Task: estimate the rev-vdW-DF2 result for NiAg9Al2 (space group P-3m1) (at 2.5 GPa).
Answer: volume 16.4 Å³/atom

Task: estimate the GFN1-xTB (tight binding) result for Ga₂AlP₂As (space group No. 156).
Answer: volume 22.5 Å³/atom

Q: What does DFT (PBEsol) give for ordered Ga₀.₅Al₀.₅N (space group No. 156)?
A: The formation energy is -1.02 eV/atom.

Task: estimate the DFT (PBEsol) result for lithium zinc phosphate (LiZnPO₄) (space group No. 82) (uniaxial strain ε = +2% along [001]).
Answer: mean electron effective mass 0.53 m_e

Task: estimate the PBE+D3(BJ) result for 2H-SnS2 (space group P-3m1) (-0.8% biaxial strain in the (0001) plane).
Answer: hole mass (harmonic mean over directions) 0.904 m_e, energy relative to the unstrained cell 1.348 meV/atom and mean in-plane stress, positive in tension -1.212 GPa

Q: What does DFT (PBE) give for fcc copper?
A: The volume is 11.9 Å³/atom.
As measured, it has a volume of 11.79 Å³/atom (293 K, diffraction).

Q: What does revPBE give for orthorhombic perovskite scandium aluminate?
A: The theoretical band gap is 4.62 eV.

Task: estimate the WC result for Lu₂Zn₁₇ (space group No. 166) (remark: doubtful: it includes the strain energy of another functional's geometry).
Answer: formation energy -0.19 eV/atom

Q: What does r2SCAN meta-GGA give for NaCl-type lanthanum monosulfide?
A: The elastic constant C44 is 24.62 GPa, the Poisson's ratio (Hill average) is 0.285, the longitudinal speed of sound in a polycrystal is 5.019 km/s, the transverse speed of sound in a polycrystal is 2.754 km/s and the elastic Debye temperature is 310.7 K.
When it is measured, the Debye temperature is 276 K (calorimetric, low-temperature specific heat).

Task: estimate the rVV10 result for Mn₂Co₄SnSb (space group No. 166).
Answer: net magnetic moment 1.38 μB/atom
Measurements on Co2MnSn0.5Sb0.5 (alloy, Fm-3m) find a saturation moment per atom of 1.315 μB (5 K, SQUID).

Q: What does PET-OMat-S (machine-learned potential) give for BaSrBiCl (space group P4/mmm)?
A: The formation energy is -1.52 eV/atom.

Q: What does PBEsol+U give for calcite-type manganese carbonate (magnetic ordering: ferromagnetic)?
A: The largest spin moment on one atom is 4.675 μB.
When MnCO3 (calcite, R-3c) is measured, the ordered moment is 5 μB (for Mn).

Q: What does DFT (PBEsol) give for NbZr₃O₈ (space group No. 115) (at a pressure of 4.5 GPa)?
A: The volume is 10.7 Å³/atom.

Q: What does DFT (PBEsol) give for ordered In₀.₅Ga₀.₅N (space group No. 156) (uniaxial strain ε = -1% along [112̄0])?
A: The lattice constant a is 3.355 Å, the lattice constant c is 5.511 Å, the density is 6.617 g/cm³, the mean distance to the nearest neighbour is 1.990 Å, the shortest distance from In to its first shell of neighbours is 2.100 Å and the longest distance from In to its first shell of neighbours is 2.169 Å.

Task: estimate the DFT-LDA result for AlBNAs (space group No. 156) (remark: without LO-TO splitting).
Answer: highest zone-center phonon frequency 1134 cm-1

Q: What does DFT (PBE) give for a sheet of NbMoTe₄ (+0.5% equibiaxial in-plane strain)?
A: The mean distance to the nearest neighbour is 2.784 Å, the height between the outermost atoms is 4.252 Å, the shortest distance from Mo to its first shell of neighbours is 2.729 Å and the longest distance from Mo to its first shell of neighbours is 2.947 Å.

Q: What does DFT (PBEsol) give for TaZrSi₂ (space group No. 166) (biaxially strained by -1% in the (0001) plane)?
A: The lowest optical phonon at the zone centre (negative if imaginary) is 141.6 cm⁻¹.

Task: estimate the LAK result for Mg₃Hf₂O₇ (space group No. 36) (ε_biax = +4.5% in the (001) plane, all other strains zero).
Answer: theoretical smallest direct gap 4.493 eV

Task: estimate the DFT (PBE) result for GaAlBSb₃ (space group No. 156).
Answer: density 5.017 g/cm³, mean distance to the nearest neighbour 2.498 Å, lattice constant a 4.159 Å, lattice constant c 20.89 Å and mean distance from the Sb site to its first shell of neighbours 2.558 Å

Q: What does PBE+D3(BJ) give for TiMoS2Te2 (space group P-6m2) (+0.75% biaxial strain in the (0001) plane)?
A: The density of states within about 0.2 eV of the Fermi level is 0.647 states/eV per atom, the spin polarisation near the Fermi level is 33.64 %, the largest spin moment on one atom is 0.207 μB, the energy relative to the unstrained cell is 1.019 meV/atom and the mean in-plane stress, positive in tension is 1.125 GPa.

Q: What does LAK give for ordered HfSn₀.₅Si₀.₅O₄ (space group No. 47)?
A: The theoretical smallest direct gap is 2.881 eV.

Q: What does DFT (PBEsol) give for ScCoTe (space group P4/nmm)?
A: The density of states within about 0.4 eV of the Fermi level is 0.812 states/eV per atom and the energy relative to the F-43m order is 619.3 meV/atom.

Task: estimate the DFT (PBEsol) result for Fe₃CoNi₈ (space group No. 47).
Answer: volume 10.6 Å³/atom

Q: What does DFT (PBEsol) give for In₃PAsSb (space group No. 8)?
A: The volume is 29.2 Å³/atom.

Task: estimate the r2SCAN meta-GGA result for Ti₂TaVSi₈ (space group No. 21).
Answer: density 5.571 g/cm³, mean distance to the nearest neighbour 2.503 Å, lattice constant a 8.195 Å, lattice constant b 8.493 Å, lattice constant c 4.731 Å and mean distance from the Ta site to its 10 nearest neighbours 2.689 Å

Task: estimate the DFT (PBE) result for Cr₂CO (space group No. 187) (remark: doubtful).
Answer: formation energy -0.61 eV/atom

Q: What does PET-OMat-S (machine-learned potential) give for ordered Na₀.₅Li₀.₅BaAs (space group No. 189)?
A: The shear modulus (Hill average) is 14.41 GPa, the Young's modulus (Hill average) is 37.20 GPa, the elastic constant C11 is 39.23 GPa, the elastic constant C12 is 24.16 GPa, the elastic constant C13 is 19.88 GPa and the elastic constant C33 is 64.47 GPa.

Task: estimate the DFT-LDA result for Zr₂W₂C₃ (space group No. 160).
Answer: density of states within about 0.2 eV of the Fermi level 0.445 states/eV per atom

Task: estimate the HSE06 hybrid DFT result for AlInO₃ (space group No. 194).
Answer: theoretical band gap 4.01 eV

Task: estimate the r2SCAN meta-GGA result for Y₂ZrSiO₇ (space group No. 8).
Answer: theoretical band gap 5.22 eV

Q: What does r2SCAN meta-GGA give for In₂GaP₃ (space group No. 156) (same cell size and shape as In₂GaAs₃)?
A: The theoretical band gap is 0.43 eV.

Q: What does DFT (PBEsol) give for Pb5SSe2Te2 (space group R3m) (+1.2% biaxial strain in the (0001) plane)?
A: The volume is 30.0 Å³/atom.